- TaPtS2Se2 (C2/m): LDA (remark: doubtful: it includes the strain energy of another functional's geometry) heat of formation -0.61 eV per atom
- CuCrO$_2$ (#166): PBEsol (remark: not the ground state) heat of formation -1.45 eV per atom; vs lab value: formation enthalpy -670.8 kJ/mol, or -1.738 eV/atom (delafossite 3R, powder, 298 K, third-law analysis of literature emf data with measured heat capacity)
- ZrAl3-type MgPd$_3$: LAK (remark: doubtful: it includes the strain energy of another functional's geometry) heat of formation -0.40 eV per atom
- Au$_2$BiGaO$_4$ (#164): r²SCAN heat of formation -0.89 eV per atom
- LiGaSe$_2$ (#160): PET-OMAD-S (machine-learned potential) heat of formation -0.78 eV per atom
- KScTi$_2$O$_6$ (#25): PBE (remark: doubtful: it includes the strain energy of another functional's geometry) heat of formation -2.94 eV per atom
- TaMoS$_2$Se$_2$ (#156): PET-OMAD-S (machine-learned potential) (remark: doubtful: it includes the strain energy of another functional's geometry) heat of formation -0.90 eV per atom
- Pb2SnRuO6 (P4/mmm): SevenNet-0 (machine-learned potential) heat of formation -1.16 eV per atom
- Zr$_3$MoSi$_4$ (#6): MACE-MPA-0 (machine-learned potential) heat of formation -0.74 eV per atom
- Ca3Fe6NiB2 (R-3m): PBE heat of formation -0.02 eV per atom
- NaFe$_2$F$_7$ (#65): PBE+U heat of formation -2.68 eV per atom
- La$_4$BiSb$_3$ (#221): SevenNet-0 (machine-learned potential) heat of formation -1.22 eV per atom
- In$_6$AlGaSe$_8$ (#38): MACE-MPA-0 (machine-learned potential) heat of formation -0.54 eV per atom
- M'-YTaO$_4$, Pc before optimization: r2SCAN+rVV10 (remark: doubtful: it includes the strain energy of another functional's geometry) heat of formation -3.66 eV per atom; vs lab value: formation enthalpy -2067 kJ/mol (M' monoclinic, powder, 298 K, oxide melt solution calorimetry with literature oxide enthalpies)
- ZnNSe$_3$ (#12): PBE+D3(BJ) heat of formation 0.26 eV per atom
- ZnTe (#181): PET-OMat-S (machine-learned potential) heat of formation -0.34 eV per atom; vs lab value: ZnTe (F-43m): formation enthalpy -119 kJ/mol (at 298 K)
- Fe$_4$Co (#166): r²SCAN (remark: doubtful: it includes the strain energy of another functional's geometry) heat of formation -0.10 eV per atom
- ordered Hf$_{0.6}$Zr$_{0.4}$N (#71): PET-OMAD-S (machine-learned potential) heat of formation -1.96 eV per atom
- TiMoN$_2$ (#166): PBE (remark: doubtful: it includes the strain energy of another functional's geometry) heat of formation -0.99 eV per atom
- TiMoS$_4$ (#187): LDA (remark: doubtful: it includes the strain energy of another functional's geometry) heat of formation -1.20 eV per atom
- spinel CdIn2O4 (Fd-3m): RPBE heat of formation -1.33 eV per atom
- NbSnSe$_4$ (#164): PBE+D3(BJ) heat of formation -0.54 eV per atom
- GeSi$_2$C$_2$Sn (#44): WC (remark: doubtful: it includes the strain energy of another functional's geometry) heat of formation 0.23 eV per atom
- La$_2$FeAlO$_6$ (#123): RPBE (remark: doubtful: it includes the strain energy of another functional's geometry) heat of formation -2.70 eV per atom